Calculated properties

wurtzite ZnS (P63mc) / MS2 / volume per atom 19.6 Å3/atom; vs lab value: volume 19.81 Å³/atom (diffraction)
Al4AsPS3 (P-6m2) / MACE-MPA-0 (machine-learned potential) / volume per atom 19.6 Å3/atom